DFT results

CaScHf3N5 (P63mc) was studied in r2SCAN, where its net magnetic moment equals 0.0 μB per atom.

the triclinic Cr1 Cu1 O4 (001) surface (No. 2) was studied in r²SCAN+U+rVV10 (remark: may be polar), where its surface energy equals 1.2 J/m².

A neutral vacancy on the gallium sublattice in cubic Ga1 Mg1 Rh2 (No. 225) was studied in r2SCAN, where its change of the net moment by a vacancy equals 0.00 μB.

orthorhombic Cd1 Cs1 S2 Sc1 Se1 (No. 36) was studied in HSE06, where its net magnetic moment equals 0.0 μB per atom.

Within r²SCAN+rVV10, CH3NH3TlGe2Cl6 (P1) is found to have a formation energy of -0.7 eV per atom.

Within PET-MAD, in a cluster expansion on structures that the potential relaxed and DFT didn't, monoclinic O5 Sc2 Ti1 (No. 14) (pair: Sc Ti) is found to have an ordering energy by a learned potential's cluster expansion of 28 meV per atom.

The (001) surface of Sr5In3 (I4/mcm) was studied in r2SCAN (remark: on the Sr side of (001), next to Sr), where its barrier to splitting gaseous N2 in r2SCAN equals 0.16 eV, its barrier to splitting adsorbed N2 in r2SCAN equals 2.08 eV and its transition-state energy for splitting N2 in r2SCAN equals 0.16 eV.

Within r2SCAN, AgCu3O4 (Pmmm) is found to have a calculated band gap of 0.0 eV.

Within r2SCAN, TiZnGe (I4/mmm) is found to have a shear modulus of 62 GPa and a Young's modulus of 158 GPa.

the monoclinic Hf2 Lu5 Mg1 N8 (001) surface (No. 12) was studied in the study of adsorption in HSE06+D4 (starting from r²SCAN's structures), where its adsorption energy of O by HSE06+D4 equals -0.22 eV.

Bi12AlO20 (I23) was studied in r²SCAN+rVV10, where its net magnetic moment equals 0.0 μB per atom.

tetragonal Cu16 Hg8 Si7 Te32 Th1 (No. 111) was studied in HSEsol, where its volume equals 28 Å³ per atom.

Within r2SCAN, cubic N4 Th1 Y3 (No. 221) is found to have a net magnetic moment of 0.0 μB per atom.

Within r2SCAN, the trigonal B8 Ba23 O24 Sb8 Zn1 (10-11) surface (No. 156) (remark: may be polar) is found to have a surface energy of 0.7 J/m².

cubic Ac3 Ga1 O1 (No. 221) was studied in r2SCAN, where its net magnetic moment equals 0.0 μB per atom.

Within r²SCAN+U+rVV10, monoclinic Cu1 Li1 O2 (No. 11) is found to have a shear modulus of 51 GPa and a Young's modulus of 128 GPa.

Within r2SCAN, the rhombohedral Mo6 Nd1 O2 S6 (11-20) surface (No. 148) (remark: on (11−20), next to Mo and S) is found to have a barrier to splitting gaseous H2 in r2SCAN of 0.43 eV, a barrier to splitting adsorbed H2 in r2SCAN of 0.76 eV, a transition-state energy for splitting H2 in r2SCAN of 0.43 eV and an energy of H2's fragments side by side in r2SCAN of 0.39 eV.

Within r2SCAN, cubic Pt1 Sn1 Te1 (No. 198) is found to have a density of 10.46 g/cm³, an energy above competing phases of 14 meV/atom and a cohesive energy of 4.29 eV/atom.

rhombohedral Mg19 Os1 S20 (No. 166) was studied in r²SCAN+rVV10, where its bulk modulus equals 86 GPa.

Within r2SCAN, monoclinic Ga9 Mn2 (No. 14) is found to have a formation energy of 0.0 eV per atom.

Within r2SCAN, hexagonal Ge1 Mn1 Y1 (No. 189) is found to have a volume of 20 Å³ per atom. As measured, Ge1 Mn1 Y1 (Pnma) has a volume of 19.69 Å³/atom (diffraction).

CsGaS2-mC16 was studied in evGW0 from r²SCAN, where its least direct gap by evGW0 equals 5.52 eV.

Within r²SCAN+rVV10, the hexagonal Bi1 Mg1 Pd1 (11-23) surface (No. 194) (remark: perhaps lowered by a distortion) is found to have a surface energy of 0.5 J/m².

Within r²SCANh, triclinic O21 Pb1 Ta3 Y8 (No. 1) is found to have a calculated band gap with spin-orbit coupling of 2.84 eV, a density of 6.80 g/cm³ and an energy above competing phases of 9 meV/atom.